We ran r2SCAN+rVV10 on C12H14N2O4Zn (space group P-1) and found that its m*_DOS (electrons) is 5.7 m0, its effective density of states in the conduction band at 300 K is 3.4e+20 per cm³, its E_CB2 − E_CB1 is 0.21 eV, its effective mass of a hole (m*h) is 6.5 m0, its hole DOS mass mdh is 4.6 m0 and its valence band effective density of states Nv at 300 K is 2.4e+20 per cm³.

When Ni2Al intermetallic (space group Pnma, No. 62) is calculated with r²SCAN, the ε1 at 633 nm is -7.1 and the imaginary part of the dielectric function at 633 nm is 16.

We ran r²SCAN on Ti3SiCN (space group P-3m1, No. 164) and found that its energy width ΔE of the hyperbolic window is 0.00 eV and its mean interband ε″ (800–2500 nm) is 45.

When Ba3GeO (space group Imma, No. 74) is calculated with r2SCAN+rVV10, the splitting of the top two valence bands is 0.06 eV.

We ran r²SCAN on Zn6Al intermetallic (space group P4/nbm, No. 125) and found that its avg. Bader charge (Zn) is -0.10 e and its avg. Bader charge (Al) is 0.60 e.

When Cs6HCl2F3 (space group C2/m, No. 12) is calculated with r2SCAN+rVV10, the mean Cs Bader volume is 37.9 Å3, the mean H Bader volume is 22.7 Å3, the mean Cl Bader volume is 36.6 Å3 and the mean F Bader volume is 18.6 Å3.

We ran r2SCAN+U on copper magnesium manganese oxide (CuMg14MnO16) (space group P4/mmm, No. 123) and found that its atomic volume is 9 Å³/atom.

When calcium zinc manganese oxide (Ca3ZnMnO6) (space group R-3c, No. 167) is calculated with HSE06, the largest sphere-integrated Mn moment magnitude is 2.61 μ_B. Experiment gives Ca3ZnMnO6 (R-3c) an ordered moment of 2.43 μB (for Mn, neutron powder diffraction).